orthorhombic ordered Cd0.25Zn0.75S0.5Te0.5 [#35] ((010) biaxial strain, ε = +2%) was studied in r2SCAN meta-GGA, where its lattice constant a equals 8.446 Å, its lattice constant b equals 8.255 Å, its lattice constant c equals 5.949 Å, its density equals 5.028 g/cm³, its mean distance to the nearest neighbour equals 2.486 Å and its shortest distance from Cd to its first shell of neighbours equals 2.583 Å.
Within PBE+D3(BJ), rhombohedral ordered WSe0.25S1.75 [#160] ((0001) biaxial strain, ε = +1%) is found to have a volume of 18.0 Å³/atom.
Within PET-OMat-S (machine-learned potential), orthorhombic Ga2AlAs3 [#44] (uniaxial strain ε = -0.8% along [010]) (remark: without LO-TO splitting) is found to have a highest zone-center phonon of 348 cm-1.
Sn3S2Se4 [P3m1] was studied in PBE+D3(BJ), where its calculated smallest direct gap equals 0.899 eV.
Within DFT (PBEsol), rhombohedral ordered Sn0.1Si0.4Ge0.5 [#160] (-1.5% biaxial strain parallel to (10-10), zero out-of-plane strain) is found to have a calculated band gap of 0.00 eV.
bixbyite-type aluminum oxide was studied in DFT (PBE), where its volume equals 9.0 Å³/atom. Measurements on Al2O3 (R-3c) find a volume of 8.50 Å³/atom (diffraction).
rhombohedral TaW2Fe9 [#166] was studied in DFT (PBE), where its magnetic moment equals 0.48 μB/atom.
dhcp cobalt was studied in PW91, where its volume equals 10.9 Å³/atom. Experimentally, Co (Fm-3m) has a volume of 11.17 Å³/atom (diffraction).
trigonal Al3PAsSb [#156] was studied in DFT (PBE), where its calculated smallest direct gap equals 0.553 eV.
Within Stillinger-Weber (force field), trigonal ordered HgS0.25Se0.5Te0.25 [#156] is found to have an elastic constant C44 of 16.50 GPa, a Poisson's ratio (Hill average) of 0.348, a longitudinal speed of sound in a polycrystal of 3.013 km/s, a transverse speed of sound in a polycrystal of 1.456 km/s and an elastic Debye temperature of 159.3 K.
Within DFT (PBE), monoclinic ordered GeSn1.5Si0.5N4 [#6] is found to have an electron effective mass of 0.18 m_e.
Sn3Ge3P8 [R3] was studied in revPBE+D3(BJ), where its volume equals 20.1 Å³/atom.
Ce3ZrO8 [C2/c] (+3.6% biaxial strain in the (010) plane, other dimensions held) was studied in DFT (PBEsol) (remark: doubtful), where its electron effective mass equals 6.51 m_e.
Within PBE+D3(BJ), MoReS2Te2 [P-6m2] (at 6 GPa) is found to have a density of states within about 0.2 eV of the Fermi level of 0.480 states/eV per atom.
hexagonal boron nitride ((0001) biaxial strain, ε = -2.25%) was studied in rev-vdW-DF2, where its electron effective mass equals 0.52 m_e.
Within PET-MAD-S 1.6 (machine-learned potential), Mg3F2Br4 [I4/mmm] (+2.4% biaxial strain in the (001) plane) is found to have a volume of 26.5 Å³/atom.
hexagonal ZnSnSe2 [#187] was studied in rev-vdW-DF2, where its volume equals 30.9 Å³/atom.
Within DFT-LDA, monoclinic HfSi5N8 [#6] is found to have a calculated band gap of 2.93 eV.
orthorhombic ordered InP0.5As0.5 [#43] was studied in DFT (PBEsol), where its volume equals 26.8 Å³/atom.
monoclinic RuFeS4 [#10] was studied in DFT (PBEsol), where its lowest optical phonon at the zone centre (negative if imaginary) equals 182.5 cm⁻¹.
Within revPBE, rhombohedral ordered Sc0.4In0.4Ga0.2N [#160] is found to have an electron effective mass of 0.38 m_e.
Within DFT (PBE), rhombohedral In3ScO6 [#146] (in the unit cell of In3AlO6) is found to have a mean distance to the nearest neighbour of 2.068 Å and a mean distance from the Sc site to its 6 nearest neighbours of 2.092 Å.
YHg [Pm-3m] was studied in r2SCAN meta-GGA, where its density of states within about 0.2 eV of the Fermi level equals 0.735 states/eV per atom and its mean Fermi velocity equals 5.008 10⁵ m/s.
orthorhombic VTa2NbC4 [#25] (uniaxial strain ε = -2.25% along [100]) was studied in PET-OMAD-S (machine-learned potential), where its volume equals 10.4 Å³/atom.
vacancy-ordered double perovskite cesium tellurium chloride [#225] ((001) biaxial strain, ε = +1%) was studied in PET-MAD-S 1.6+D3(BJ) (machine-learned potential), where its energy relative to the unstrained cell equals 0.288 meV/atom and its mean in-plane stress, positive in tension equals 0.164 GPa.
orthorhombic Cd3TeS2 [#36] was studied in r2SCAN meta-GGA, where its calculated band gap equals 1.44 eV.
Within DFT (PBE), WC-type molybdenum monocarbide is found to have a volume of 10.4 Å³/atom.
Within r2SCANh, rhombohedral ordered Mg0.5Cd0.5Te [#160] is found to have a calculated smallest direct gap of 2.421 eV.
monoclinic ordered SnSe1.25S0.75 [#8] ((010) biaxial strain, ε = -1%) was studied in LAK, where its electron effective mass equals 0.36 m_e.
Within PBE+D3, monoclinic ordered In0.875Al0.125Sb0.875As0.125 [#6] is found to have a formation energy of -0.13 eV/atom.
CdHgSe2 [P-4m2] (at 1 GPa) was studied in DFT-LDA, where its lattice constant a equals 4.255 Å, its lattice constant c equals 5.995 Å, its density equals 7.204 g/cm³, its mean distance to the nearest neighbour equals 2.597 Å, its shortest distance from Cd to its first shell of neighbours equals 2.592 Å and its longest distance from Cd to its first shell of neighbours equals 2.592 Å.
Within MACE-MPA-0 (machine-learned potential), scheelite SrWO4 [I41/a] (at 5 GPa) is found to have a volume of 14.5 Å³/atom.